- AgAuAs₂O₆ [C2/c]: r2SCAN+D3(BJ)-ATM calculated energy gap 2.08 eV
- ZrV₂CN₂(11-20) [P3m1], 4.5 Å film: PW91 calculated energy gap 0.00 eV
- Ti2NbCN2 [P-3m1], (10-10) surface, 7.9 Å film: PBE calculated energy gap 0.00 eV
- In₂NP(11-20) [P3m1], 9.7 Å film: r2SCAN calculated energy gap 0.47 eV
- CdI2-type GeI₂ [P-3m1], 2D sheet, 3 layers: LDA calculated energy gap 1.96 eV; vs experiment: bulk GeI2 (P-3m1): band gap 2.59 eV (optical measurement)
- NbWMo₂(010) [Cmm2], 9.1 Å film: PBEsol calculated energy gap 0.00 eV
- orthorhombic Ca₂Ge(010), 7.2 Å film: LDA (remark: doubtful: the gap is so narrow that the bands may be crossed or inverted) calculated energy gap 0.02 eV
- MgZnO₂ [R-3m]: HSE06@PBE calculated energy gap 4.47 eV; vs experiment: Mg0.5Zn0.5O (alloy): band gap 4.5 eV (film, metastable solid solution)
- LiNa₃O₂ [Ibam]: HSE06@PBE calculated energy gap 2.10 eV
- Ga₂TeSe [P6₃mc], 2D sheet, 2 layers: HSE06@PBE calculated energy gap 1.62 eV; vs experiment: GaTe0.5Se0.5 (alloy, monoclinic, C2/m): band gap 1.8 eV (nanostructure, photoluminescence)
- Ge3Si3N8 [Pm]: PBE0@PBE calculated energy gap 5.30 eV
- Fe₂PtNi₉(0001) [P-3m1], 12.4 Å film: PBE calculated energy gap 0.00 eV
- wurtzite MgTe(10-10), 16.0 Å film: PBEsol calculated energy gap 2.27 eV; vs experiment: bulk MgTe (β, wurtzite, P63mc): band gap 3.49 eV (direct)
- Re₂S₃Se [P3m1]: PBE+D3(BJ) calculated energy gap 0.00 eV
- CaPbZrHfO6 [R3m]: PBE calculated energy gap 3.58 eV
- AgCu2Al3 [C2], (100) surface, 4.5 Å film: r2SCAN calculated energy gap 0.00 eV
- BiSbTe₃ [C2/m]: vdW-DF2 calculated energy gap 0.16 eV
- PtHg₂GaPb₂(11-20) [R-3m], 9.5 Å film: r2SCAN calculated energy gap 0.00 eV
- Sn₂Ge₂SeTe₃(010) [Cm], 6.5 Å film: HSE06@PBE calculated energy gap 1.01 eV
- CdSnTe₂ [R-3m]: WC calculated energy gap 0.00 eV
- W₂Se₃S [Cm]: AM05 calculated energy gap 0.87 eV
- Ge₂Si₃(100) [C2/m], 5.7 Å film, hydrogen-capped: PBE calculated energy gap 1.57 eV
- BiSbSe₂Te [C2/m]: PBE+D3(BJ) calculated energy gap 0.25 eV; vs experiment: BiSbSe2Te (alloy, R-3m): band gap 0.16 eV (300 K, onset of infrared transmittance)
- M'-YTaO₄: PBE0@PBE calculated energy gap 6.67 eV; vs experiment: optical gap 5.1 eV (at an unstated temperature, from absorption and luminescence, on a powder)